First-principles data

At the r2SCAN level, AgSn3 [P-3m1] (on the lattice of AgIn3) shows a density of states within about 0.2 eV of the Fermi energy of 0.498 states/eV per atom.

According to r2SCAN, Pt2Si [I4/mmm] (at 5 GPa) has a density of states within about 0.2 eV of the Fermi energy of 0.238 states/eV per atom and an average vF of 10.98 10⁵ m/s.

At the PBE level, AlC2Sc2 [I4/mmm, tetragonal] shows a density of states within about 0.2 eV of the Fermi energy of 0.525 states/eV per atom.

According to WC, AlCu [P2/m, monoclinic] (on the lattice of AgAl) has a density of states within about 0.2 eV of the Fermi energy of 0.393 states/eV per atom.

According to rVV10, IrMoPtW [Pmm2, orthorhombic] has a density of states within about 0.2 eV of the Fermi energy of 0.561 states/eV per atom and an average vF of 4.859 10⁵ m/s.

At the rev-vdW-DF2 level, GeSiTiV [Cmm2, orthorhombic] (on the lattice of TiNbSiGe) shows a density of states within about 0.2 eV of the Fermi energy of 0.730 states/eV per atom and an average vF of 2.807 10⁵ m/s.

At the PBEsol level, fluorite-type AuGa2 (+2.4% uniaxial strain along [001], other dimensions held) shows a density of states within about 0.2 eV of the Fermi energy of 0.314 states/eV per atom, an average vF of 11.18 10⁵ m/s, a Drude plasma energy ħω_p averaged over directions of 7.590 eV, an in-plane Drude plasma frequency of 7.525 eV, a c-axis Drude plasma frequency of 7.718 eV and a direction-averaged ρλ of 10.20 10⁻¹⁶ Ω m².

According to PBEsol, L12 Rh3Ti has a density of states within about 0.2 eV of the Fermi energy of 0.868 states/eV per atom, an average vF of 4.206 10⁵ m/s, a Drude plasma energy ħω_p averaged over directions of 6.122 eV and a direction-averaged ρλ of 6.926 10⁻¹⁶ Ω m².

At the r2SCAN level, rock-salt ZrC [Fm-3m] (+3% uniaxial strain along [110]) shows a density of states within about 0.2 eV of the Fermi energy of 0.134 states/eV per atom, a Drude plasma energy ħω_p averaged over directions of 3.300 eV, a direction-averaged ρλ of 30.44 10⁻¹⁶ Ω m², an E_strained − E_unstrained of 14.24 meV/atom and a uniaxial stress (+ tensile, − compressive) of 11.53 GPa.

According to r2SCAN, rock-salt ZrN [Fm-3m] (+0.75% shear strain between [110] and [001]) has a density of states within about 0.2 eV of the Fermi energy of 0.327 states/eV per atom, an average vF of 10.36 10⁵ m/s, a Drude plasma energy ħω_p averaged over directions of 8.906 eV, a direction-averaged ρλ of 6.632 10⁻¹⁶ Ω m², an E_strained − E_unstrained of 0.294 meV/atom and a τ of 1.017 GPa. Experiment gives ZrN (Fm-3m) a plasma energy of 7.66 eV (film, 295 K, Drude-Lorentz fit to published optical spectra).

According to r2SCAN, Al3Cu [Pm-3m, cubic] has a density of states within about 0.2 eV of the Fermi energy of 0.339 states/eV per atom and an average vF of 13.17 10⁵ m/s.

According to PBEsol, CHfNTi [P3m1, trigonal] has a density of states within about 0.2 eV of the Fermi energy of 0.567 states/eV per atom, an average vF of 3.239 10⁵ m/s, a G_VRH of 69.58 GPa, an isotropic Young's modulus in the Voigt–Reuss–Hill (VRH) scheme of 190.0 GPa, an elastic stiffness coefficient c11 of 432.7 GPa and an elastic stiffness coefficient c12 of 145.1 GPa.

At the PBEsol level, NiAgIr2 [P4/mmm] (on the lattice of NiAgCu2) shows a density of states within about 0.2 eV of the Fermi energy of 1.208 states/eV per atom, a maximum site-projected spin moment of 0.000 μB, a Drude plasma energy ħω_p averaged over directions of 7.315 eV, an in-plane Drude plasma frequency of 7.543 eV, a c-axis Drude plasma frequency of 6.836 eV and a direction-averaged ρλ of 4.715 10⁻¹⁶ Ω m².

At the LDA level, C2Ti [P6/mmm, hexagonal] (on the lattice of TiB2) shows a density of states within about 0.2 eV of the Fermi energy of 0.411 states/eV per atom and an average vF of 6.482 10⁵ m/s.

At the PBEsol level, C54-Si2Ti shows a density of states within about 0.2 eV of the Fermi energy of 0.363 states/eV per atom, a Drude plasma energy ħω_p averaged over directions of 5.167 eV and a direction-averaged ρλ of 12.07 10⁻¹⁶ Ω m². Measurements on it find a plasma energy of 4.2 eV (optical).

At the WC level, AgLi [I4_1/amd, tetragonal] (on the lattice of AgAl) shows a density of states within about 0.2 eV of the Fermi energy of 0.328 states/eV per atom and an average vF of 8.674 10⁵ m/s.